Computed values

BiOBr in Pnma by r2SCAN => volume 22.4 Å^3/atom [experiment: BiOBr (P4/nmm): volume 20.64 Å³/atom (diffraction)]
MgV4O5 in No. 160 by r²SCAN+U => theoretical density 5.15 g/cm³
BaOs2As2 in I4/mmm by PBE => net spin moment 0.00 Bohr magnetons per atom
MnPdGa in P63/mmc by r2SCAN => max. atomic moment 4.02 μB, saturation magnetisation μ_0M_s 1.05 T, absolute spin polarisation at the Fermi level 1 %, energy of the lowest non-ferromagnetic order relative to the ferromagnetic state 21 meV per magnetic atom
ThNi5H6 in No. 156 by r2SCAN => max. atomic moment 0.56 μB, saturation magnetisation μ_0M_s 0.00 T, absolute spin polarisation at the Fermi level 0.0 %, energy of the lowest non-ferromagnetic order relative to the ferromagnetic state -11 meV per magnetic atom
Mn2SbI in No. 187 by r²SCAN+rVV10 => E_f -0.24 eV atom⁻¹
Cs2HfF6 in No. 186 by HSE06 => theoretical smallest valence-to-conduction band separation at the same k-point 9.53 eV
Ni3Mn4ThO12 in No. 204 by r²SCAN+U => volume 10.1 Å^3/atom
monoclinic FePO4 by r²SCAN+U => net spin moment 0.00 Bohr magnetons per atom
VRe in Pm-3m by PBE => bulk elastic modulus 287 GPa
HgCdSe2 in No. 160 by r²SCAN+rVV10 => theoretical bandgap energy 0.00 eV
HfTa2VO6 in No. 2 by PBE => theoretical density 8.41 g/cm³, energy above the convex hull of competing phases 31 meV/atom, cohesive energy per atom 7.29 eV atom⁻¹
Bi3O3(OH)S in No. 12 by r²SCAN+rVV10 => net spin moment 0.00 Bohr magnetons per atom
ThZrO4 in No. 13 by HSE06 => E_f -3.78 eV atom⁻¹
AcVO4 in No. 141, temperature: 1200 by PET-MAD corrected by r²SCAN, by classical dynamics at 300 K => linear thermal expansion coefficient at room temperature from molecular dynamics with a DFT-corrected potential 4.0 10⁻⁶/K
CuAu2TaTe4 in P-42m by r²SCAN+rVV10 => volume 28.4 Å^3/atom
CsAgH2 in C2/c by r2SCAN => net spin moment 0.00 Bohr magnetons per atom
HfVSi in P4/nmm by r2SCAN => E_f -0.78 eV atom⁻¹
Mn2ScMoO6 in No. 146 by r2SCAN => E_f -2.44 eV atom⁻¹
MgTiSb2O6 in No. 146 by r²SCAN+rVV10 => E_f -2.33 eV atom⁻¹
Cs2NaLuCl6 double perovskite in No. 225 by PBE => theoretical smallest valence-to-conduction band separation at the same k-point 5.33 eV
TiMnAs in No. 129 by r2SCAN => theoretical density 6.81 g/cm³, cohesive energy per atom 4.32 eV atom⁻¹, density of states at the Fermi energy 0.407 per eV per atom
Ag5Au3Hg4P8 in No. 25 by r²SCAN+rVV10 => E_f -0.07 eV atom⁻¹
CdHfO3 in R-3 by HSE06 => theoretical smallest valence-to-conduction band separation at the same k-point 4.73 eV, theoretical density 8.54 g/cm³, energy above the convex hull of competing phases 9 meV/atom